First-principles data

compound, space group, system, theory, remark, cell volume per atom [Å³/atom], experimental value
tetragonal MnPdNiGa, I-4m2, -1% biaxial strain parallel to (001), PET-OMat-S (machine-learned potential), -, 13.4, -
triclinic ZnIn2S2TeSe, P1, -, SevenNet-l3i5 (machine-learned potential), -, 28.5, -
Ga2Al2BAs5, P1, P1 order with 53% unlike pairs, PBEsol, doubtful: it relaxed to a cell whose proportions differ from the given one's by over 8%, 20.9, -
trigonal Ti2ZrSe2Te4, P3m1, -, r²SCAN+rVV10, -, 27.8, -
cubic Ta2CrMn, Fm-3m, -, SevenNet-l3i5 (machine-learned potential), -, 14.7, -
Ti2InN, P63/mmc, -1.5% biaxial strain in the (0001) plane, PET-OMAD-S (machine-learned potential), -, 13.7, -
orthorhombic Ti2TaAl3, Cmmm, -3.6% [100] uniaxial strain, PET-MAD-S 1.6 (machine-learned potential), -, 16.1, -
Cs2ScAgH6, Fm-3m, -, HSE06, -, 16.7, -
CH2N4, P1, -, rev-vdW-DF2, -, 10.2, -
orthorhombic Au2MgGeS4, Pmn2_1, -, r2SCAN, -, 22.5, -
BeCd6Se7, R3, -, optPBE-vdW, -, 27.9, -
orthorhombic YGe3, Cmcm, 8 GPa, r²SCAN+D3(BJ)-ATM, -, 18.8, -
L11 PtCu, -, -, MACE-MPA-0 (machine-learned potential), -, 14.0, -
monoclinic C7H4Cl2O, P2_1, -3% biaxial strain parallel to (001), r²SCAN+D3(BJ), -, 12.0, "unstrained C7H4Cl2O (P21): volume 12.56 Å³/atom (120 K, diffraction)"
tetragonal Si5C3, P-4m2, 6 GPa, vdW-DF-C09, -, 11.7, -
monoclinic ZrPt2Se4Te2, Cm, -, r²SCAN+D3(BJ), -, 24.4, -
orthorhombic Ca4SeTe3, Cmmm, -, PET-MAD-S 1.6 (machine-learned potential), -, 30.9, -
cubic Sc3GeN, Pm-3m, 12 GPa, HSE06, -, 15.1, -
orthorhombic LaPtGeSi, Cmcm, -, optB86b-vdW, -, 20.4, -
rhombohedral C3H12AlN, R3m, 3 GPa, r²SCAN+D3(BJ), -, 7.8, -
monoclinic Ta2NbW8, C2/m, 3 GPa, PBEsol, -, 16.0, -
monoclinic Sb7O5F11, C2, 2.5 GPa, PET-OMAD-S (machine-learned potential), -, 13.8, -
K2CdTiO4, I-4, -, LDA, -, 16.4, -
CrRu6Sn, P4/mmm, -, rVV10, -, 14.7, -